monoclinic NbTi3O8 in P2/m, #10, biaxially strained by -1% in the (010) plane / DFT-PBEsol / strain energy per atom: 2.981 meV per atom / half-trace of the in-plane stress tensor (compression negative): -3.835 GPa
rock-salt RbCl in Fm-3m / r²SCAN+D4 (remark: without LO-TO splitting) / highest optical phonon frequency at Γ: 121 cm^-1; vs experiment: RbCl (Fm-3m): highest zone-centre phonon 118 cm⁻¹ (film, far-infrared transmission)
trigonal GaAlP2 in P3m1, #156, at a pressure of 1.5 GPa / PW91 (remark: without LO-TO splitting) / highest optical phonon frequency at Γ: 435 cm^-1
Fe2AsI, sheet, uniaxially strained in-plane by +1%, normal to a shortest lattice vector, remaining dimensions unchanged / PET-OMat-S (machine-learned potential) / strain energy per atom: 0.436 meV per atom / in-plane uniaxial stress (+ tensile, − compressive): 0.425 N/m
tetragonal PbSnTe2 in P4/mmm, #123, [100] axis strained uniaxially by +1.5% / DFT-PBEsol / average volume per atom: 32.5 Å³ per atom
CdZnTe2 in R3m, at 2 GPa / DFT-PBE (remark: without LO-TO splitting) / highest optical phonon frequency at Γ: 178 cm^-1
trigonal InGaAl2N4 in P3m1, #156, [0001] axis strained uniaxially by +1% / PBE0@PBE / calculated energy gap: 2.87 eV
rhombohedral Mg2SnGeO6 in R3, #146, +1.5% shear, axes [0001] and [11-20] / HSE06@PBE / calculated lowest direct band-gap energy E_dir: 4.722 eV